DFT results

Co<sub>4</sub>AlSiO<sub>8</sub> (F-43m) by r2SCAN meta-GGA → total magnetic moment per atom 0.93 μB per atom
Hg<sub>2</sub>Mn<sub>2</sub>SeTe<sub>3</sub> (P3m1) by r2SCAN meta-GGA (remark: doubtful: it relaxed to a cell whose proportions differ from the given one's by over 8%) → total magnetic moment per atom 0.77 μB per atom
titanium monoaluminide (P-6m2) by GGA-PBE → total magnetic moment per atom 0.02 μB per atom
vanadium(IV) sulfide (Pa-3) by DFT-LDA → total magnetic moment per atom 0.96 μB per atom
spinel CdCr2O4 (Fd-3m), spins ferromagnetic by r2SCAN meta-GGA → total magnetic moment per atom 0.86 μB per atom
AgVTe<sub>2</sub> (R-3m), using the AgSbTe<sub>2</sub> cell parameters by LDA (VWN) → total magnetic moment per atom 0.53 μB per atom
Co<sub>2</sub>Cu<sub>2</sub>InGa (P-6m2) by DFT-LDA → total magnetic moment per atom 0.30 μB per atom
Ba<sub>2</sub>EuCd<sub>3</sub>O<sub>6</sub> (P6<sub>3</sub>22) by PBE+U → total magnetic moment per atom 0.58 μB per atom
CoPd<sub>2</sub>Ni<sub>3</sub> (Amm2), ε<sub>biax</sub> = -1.2% in the (001) plane by GGA-PBE → total magnetic moment per atom 0.74 μB per atom
TiCr3N4 (Pm-3m) by r2SCAN meta-GGA (remark: not the ground state) → total magnetic moment per atom 1.05 μB per atom
Mn<sub>2</sub>Co<sub>4</sub>GaGe (R-3m) by r2SCAN meta-GGA → total magnetic moment per atom 1.15 μB per atom
Co<sub>3</sub>Pd (P-3m1), under uniaxial strain of +3% in the [0001] direction by GGA-PBE → total magnetic moment per atom 1.33 μB per atom
NdAlGe (I41md) by WC → total magnetic moment per atom 1.17 μB per atom [experimental value: saturation moment per atom = 0.9667 μB (LaPtSi-type tetragonal, single crystal, in a saturating field, 2 K, magnetisation)]
CsRe2O6 (Fd-3m) by WC → total magnetic moment per atom 0.22 μB per atom
Heusler CrFe<sub>2</sub>Al by GGA-PBE (remark: doubtful: the cell isn't fully relaxed) → total magnetic moment per atom 0.25 μB per atom [experimental value: saturation moment per atom = 0.417 μB (L21, 4.2 K)]
NbTiCo<sub>4</sub> (F-43m) by r2SCAN meta-GGA → total magnetic moment per atom 0.89 μB per atom